According to PBE0@PBE, AgAuI₂ (space group P3m1) has a calculated E_g^dir of 2.362 eV.
At the PBE0@PBE level, GePb₂O₆ (space group C2) shows a calculated E_g^dir of 2.091 eV.
According to HSE06@PBE, ordered LiTa₀.₅Nb₀.₅O₃ (space group R-3) (+1.6% [0001] uniaxial strain) has a calculated E_g^dir of 5.031 eV.
According to GW (G0W0@PBE), GaNbO₄ (space group Cmmm) has a calculated E_g^dir of 2.769 eV.
At the DFT (r2SCAN) level, TiSiC₂ (space group Cm) ((001) plane strained biaxially by -2.4%) shows a calculated E_g^dir of 1.277 eV.
According to DFT (PBE), Sn4CdS3Te2 (space group R3m) has a calculated E_g^dir of 0.664 eV.
According to DFT (PBEsol), ordered Hf₀.₅Zr₀.₅O₂ (space group P-4m2) (at p = 16 GPa) has a calculated E_g^dir of 4.321 eV.
At the DFT (r2SCAN) level, PbGeSi14 (space group P-4m2) shows a calculated E_g^dir of 0.203 eV.
At the HSE06@PBE level, ordered W₀.₇₅Mo₀.₂₅O₃ (space group I4mm) (at p = 2 GPa) shows a calculated E_g^dir of 2.005 eV.
According to DFT (LDA), ordered MoS₁.₅Te₀.₅ (space group Imm2) (+0.8% [100] uniaxial strain) has a calculated E_g^dir of 0.641 eV.
According to HSE06@PBE, RbAgAu₆S₄ (space group Cm) has a calculated E_g^dir of 1.788 eV.
At the GW (G0W0@PBE) level, alpha-NaOH (at p = 6 GPa) shows a calculated E_g^dir of 6.755 eV.
At the PBE0@PBE level, an ultrathin sheet of ZnGeI₆ shows a calculated E_g^dir of 1.832 eV.
At the AM05 level, ScTaO₄ (space group P-4m2) (constrained to the YTaO₄ lattice) shows a calculated E_g^dir of 2.709 eV.
At the HSE06@PBE level, ordered W₀.₅Mo₀.₅O₃ (space group P2₁) (biaxially strained by -3% in the (001) plane, cell otherwise fixed) shows a calculated E_g^dir of 3.092 eV.
When YTaO4 (C2/c) is measured, the optical gap is 5.0 eV (single crystal, absorption edge from Tauc plots of polarized transmittance). At the hybrid DFT (HSE06) level, YTaO4 (space group P-4m2) shows a calculated E_g^dir of 4.412 eV.